Computed values

InSnBi (space group No. 216), in the unit cell of AgSnBi | HSE06 | electronic DOS in a window of about ±0.2 eV centered on the Fermi energy 0.486 states/eV per atom | ⟨vF⟩ 13.51 10⁵ m/s
Sn₃Se₄Te₂ (space group No. 164), in the unit cell of Pt₃Se₄Te₂ | rVV10 (remark: without LO-TO splitting) | top zone-centre optical mode 210 cm-1
AlB₃N₃P (space group No. 160) | MACE-MPA-0 (machine-learned potential) | GH 108.9 GPa | E_Hill 282.9 GPa | single-crystal elastic constant C11 361.6 GPa | single-crystal elastic constant C12 152.4 GPa | single-crystal elastic constant C13 134.8 GPa | single-crystal elastic constant C33 579.5 GPa
La₂PtGe (space group No. 38) | PBEsol | electrical resistivity at 300 K 63 uOhm cm
Ti₄NbVSi₄ (space group No. 83) | HSE06 | bulk modulus K 174 GPa
Cs2KGaF6 (space group Fm-3m) | HSE06+BSE | Eb (lowest direct exciton) 1.810 eV | spectral position of the lowest-energy bright exciton 7.173 eV | n(589 nm) with excitonic effects 1.552
LaInAlSn (space group No. 47) | PBEsol | transverse wave speed cT in a polycrystalline solid 2.216 km s⁻¹ | θD^el 252.6 K
MnGa₄ (space group No. 229), under an applied pressure of 4 GPa | HSE06 | electronic DOS in a window of about ±0.4 eV centered on the Fermi energy 0.205 states/eV per atom | max. Γ phonon freq. (computed cell) 354.7 cm-1 | largest local spin magnetic moment μ_spin 2.732 Bohr magnetons [experimental value: MnGa4 (Im-3m): ordered moment 0.8 μB (for Mn, at 1.5 K, by neutron powder diffraction, on a polycrystal)]
ordered Sn₀.₄Si₀.₁Ge₀.₅ (space group No. 8) | SevenNet-0 (machine-learned potential) | polycrystalline longitudinal sound velocity 3.548 km s⁻¹ | transverse wave speed cT in a polycrystalline solid 1.640 km s⁻¹ | θD^el 180.8 K
NaCeS₂ (space group No. 166) | r2SCAN | cell volume per atom 25 Å3/atom
GaAlSeS (space group No. 156), (0001) in-plane biaxial strain of -3%, no out-of-plane cell relaxation | DD-r²SCANH | calculated lowest direct band-gap energy E_dir 3.518 eV
ordered HgSe₀.₇₅Te₀.₂₅ (space group No. 160), biaxially strained by +1.2% in the (112̄0) plane | PET-MAD-S 1.6 (machine-learned potential) | cell volume per atom 32 Å3/atom
MgSn₃ (space group No. 139) | MS1 | formation energy per atom -0.1 eV/atom
Ta2Au3 (space group Fmmm) | HISS | cell volume per atom 17 Å3/atom
Pt2AgAu5 (space group I4/mmm) | TM | electronic DOS in a window of about ±0.2 eV centered on the Fermi energy 0.416 states/eV per atom
MgCd₂PClI₂ (space group No. 6) | DD-r²SCANH | calculated lowest direct band-gap energy E_dir 3.160 eV